DFT results

- PbHfS₃ (space group R3m): PET-OMat-S (machine-learned potential) volume 25.8 Å³/atom; vs experiment: PbHfS3 (Pnma): volume 23.40 Å³/atom (diffraction)
- Ag₂SiSe₃ (space group Cc): DFT-r2SCAN (remark: doubtful) hole mass (harmonic mean over directions) 0.453 m_e
- FeGa₁₂ (space group Im3̄): DFT-PBEsol formation energy -0.04 eV/atom
- Cu₃Bi (space group P6₃/mmc): PET-OMAD-S (machine-learned potential) volume 15.5 Å³/atom
- Ge (space group P4₃2₁2), (100) in-plane biaxial strain of +3%: revPBE0 calculated smallest direct gap 1.339 eV, median energy of the optical transitions 3.345 eV
- CO₂ (space group Cmce): DFT-HSE06 (remark: doubtful: it includes the strain energy of another functional's geometry) formation energy -1.33 eV/atom
- Ag4Ge2S4TeSe (space group Cm), -2% biaxial strain in the (001) plane: DFT-r2SCAN mean electron effective mass 0.14 m_e
- CsRbMgI₄ (space group Cmmm): TASK (remark: doubtful) hole mass (harmonic mean over directions) 1.983 m_e
- Hg₂SnGeP₄ (space group I4̄): DFT-r2SCAN shear modulus (Hill average) 36.35 GPa, Young's modulus (Hill average) 92.96 GPa, elastic constant C11 102.2 GPa, elastic constant C12 52.71 GPa, elastic constant C13 55.23 GPa
- Ge2CdO2I2 (space group C2/m): r²SCAN+rVV10 mean electron effective mass 0.44 m_e
- Au2CuSn4 (space group C2/m), +4.5% biaxial strain in the (010) plane: DFT-r2SCAN lattice constant a 13.35 Å, lattice constant b 3.974 Å, lattice constant c 7.399 Å, density 9.470 g/cm³, mean distance to the nearest neighbour 2.749 Å, longest distance from Cu to its first shell of neighbours 2.785 Å
- BaAl₂Fe₂O₇ (space group P6₃/m), under 4.5 GPa: DFT-HSE06 elastic constant C44 74.07 GPa, largest spin moment on one atom 4.170 μB, Poisson's ratio (Hill average) 0.305, longitudinal speed of sound in a polycrystal 7.626 km/s, transverse speed of sound in a polycrystal 4.038 km/s, elastic Debye temperature 583.8 K
- Nb₂SSeTe₂ (space group P3m1): r²SCAN+rVV10 lattice constant a 3.547 Å, lattice constant c 26.76 Å, density 6.288 g/cm³, mean distance to the nearest neighbour 2.626 Å, shortest distance from Se to its first shell of neighbours 2.587 Å, longest distance from Se to its first shell of neighbours 2.588 Å
- SrCaPt₄Sb₄ (space group P4mm), biaxially strained by +4.5% in the (001) plane, cell otherwise fixed: MACE-MPA-0 (machine-learned potential) energy relative to the unstrained cell 40.11 meV/atom, mean in-plane stress, positive in tension 5.429 GPa
- ScAgHfSe₄ (space group Imma): DFT-PBEsol volume 24.3 Å³/atom
- MnCo2Al4 (space group R-3m): DFT-PBEsol net magnetic moment 0.44 μB/atom
- Nb₂Co₅NiAl₄ (space group I4/mmm): PET-OMat-S (machine-learned potential) elastic constant C44 113.6 GPa, Poisson's ratio (Hill average) 0.289, longitudinal speed of sound in a polycrystal 6.452 km/s, transverse speed of sound in a polycrystal 3.512 km/s, elastic Debye temperature 502.1 K
- SbBSe (space group R3̄m): rVV10 density of states within about 0.2 eV of the Fermi level 0.156 states/eV per atom, shear modulus (Hill average) 19.89 GPa, Young's modulus (Hill average) 52.67 GPa, elastic constant C11 110.4 GPa, elastic constant C12 57.67 GPa, elastic constant C13 15.89 GPa
- MoReS₄ (space group P2₁/m), under 4 GPa: r²SCAN+D3(BJ) volume 17.0 Å³/atom
- XeC₂O₄F₂ (space group C2/m): rVV10 volume 16.8 Å³/atom
- La₂Zr₂O₇ (space group C2/m): DFT-r2SCAN bulk modulus 97 GPa; vs experiment: La2Zr2O7 (pyrochlore, Fd-3m): bulk modulus 171 GPa (298 K, value for fully dense material, ultrasonic pulse-echo)
- Fr₃HBr₂ (space group P3̄m1), at the lattice parameters of Fr₃HCl₂: DFT-HSE06 calculated band gap 3.65 eV
- Pd₆NiAg (space group P4/mmm): EAM (force field) lowest optical phonon at the zone centre (negative if imaginary) 93.14 cm⁻¹
- B19 MoPt, (001) in-plane biaxial strain of +3%: DFT-r2SCAN density of states within about 0.2 eV of the Fermi level 0.764 states/eV per atom, mean Fermi velocity 3.533 10⁵ m/s, energy relative to the unstrained cell 46.66 meV/atom, mean in-plane stress, positive in tension 15.13 GPa